Calculated properties

PET-OMAD-S (machine-learned potential) gives a Va_N^{0} center (next to 3 Hf and 3 Ti) in HfN3Ti2 (space group P-3m1, #164) (24-atom cell, from the pure elements) a defect formation energy of 3.14 eV. r2SCAN predicts that a Pb_Ga center (site 3 of 3) in ordered Ga0.75Al0.25As0.5P0.5 (space group P1, #1) (1 in 12) has a net spin moment of the cell of 1 μB and a largest spin moment on one atom of 0.114 μB. PET-OMat-S (machine-learned potential) gives a Va_Zn^{0} center (site 3 of 4) in ordered Mg0.2Zn0.8Te (space group Cm, #8) (30-atom cell, from the pure elements) a defect formation energy of 2.22 eV. r²SCAN0 gives FeSi-type RuSi (remark: doubtful: the step to a band edge, which was taken from another method's bands, may not hold here) a calculated band gap of 1.36 eV. Measurements on it find a band gap of 0.31 eV (activated resistivity). PBE predicts that the CuInSe2 (100) surface (space group Pmn21, #31) (4.1 Å film) has an ionization potential of 4.93 eV. In the lab, CuInSe2 (I-42d) shows an ionisation energy of 5.65 eV (single crystal, (011) face, photoelectron spectroscopy). BLYP gives the AgW3 (111) surface (space group Pm-3m, #221) (6.9 Å film) (remark: doubtful: it includes the strain energy of another functional's geometry) a surface energy of 1.87 J/m². revTPSS predicts that the ordered ZnS0.5Te0.5 (11-20) surface (space group R3m, #160) (4.0 Å film) has an ionization potential of 5.75 eV. PBE+D3 gives Bi4Se2Te (space group C2/m, #12) (remark: doubtful: it includes the strain energy of another functional's geometry) an energy of mixing from Bi4Te3 and Bi4Se3 in the R-3m structure of 15.29 meV/atom. PET-MAD-S 1.6 (machine-learned potential) gives the (110) surface of NbTe4 (space group P4/mcc) (9.2 Å film) a surface energy of 0.04 J/m². LDA predicts that the polar orthorhombic HfO2 (010) surface (space group Pca21, #29) (15.2 Å film) has a calculated band gap of 3.44 eV. Experimentally, bulk HfO2 (phase not stated) has a band gap of 5.9 eV. HSE06 predicts that the hexagonal-diamond Ge (10-10) surface (space group P63/mmc, #194) (17.3 Å film, hydrogen-capped) (remark: doubtful: the step to a band edge, which was taken from another method's bands, may not hold here) has an electron affinity of 3.51 eV. PBE gives Ge3PbSi4Sn2 (space group Pm, #6) an energy of mixing from Sn3Ge3Si4 and Pb3Ge3Si4 in the Cm structure of 0.776 meV/atom. MACE-MPA-0 (machine-learned potential) gives Ge2Si4W3 (space group C2/m, #12) a volume of 14.1 Å³ per atom. r²SCAN+rVV10 gives the AsGa2N (100) surface (space group Pmn21, #31) (7.1 Å film) an electron affinity of 3.95 eV. HSE06@PBE predicts that a 2D sheet of ordered GaSe0.625Te0.375 (remark: doubtful) has an ionization potential of 5.89 eV. PBE+D3(BJ) predicts that ordered InSe0.5S0.5 (space group P3m1, #156) has a mean electron mass of 0.10 electron masses. PBE gives In substituting for Ge (site 1 of 3) in GeSi3 (space group Pm) (1 in 6) (remark: doubtful) a net spin moment of the cell of 0.000 μB and a largest spin moment on one atom of 0.000 μB. LDA predicts that the (110) surface of InSn (space group P4/mmm) (11.7 Å film) has a calculated band gap of 0.00 eV. When bulk InSn (phase not stated) is measured, the band gap is 0 eV (a metal, no gap). PBE predicts that a Zn_Pd center in HfPdSi (space group Pnma, #62) (1 in 8) has a calculated gap between filled and empty levels of 0.000 eV. r²SCAN+D3(BJ) predicts that a 2D sheet of Te5Zr (space group Cmcm, #63) (2 layers) has a mean distance to the nearest neighbour of 2.887 Å, a height between the outermost atoms of 12.83 Å and a mean spacing of the layers of 7.417 Å. PBE+D3(BJ) gives a 2D sheet of ordered Hf0.5Ti0.5NCl (space group P21/m, #11) (2 layers) a mean distance to the nearest neighbour of 2.187 Å, a height between the outermost atoms of 13.64 Å and a mean spacing of the layers of 7.935 Å. rev-vdW-DF2 gives a Ta_Nb center in CNNbW (space group P3m1, #156) (25% Ta) a density of states within about 0.4 eV of the Fermi level of 0.245 states/eV per atom. PBE predicts that the NiPdPt2 (110) surface (space group Pmmm, #47) (4.5 Å film) has a calculated band gap of 0.00 eV. PBE gives the (001) surface of BaAg2SnS4 (space group I222) (4.2 Å film) a mean distance to the nearest neighbour of 2.523 Å, a distance between the film's outermost nuclei of 2.900 Å and a shortest distance between two atoms of 2.413 Å.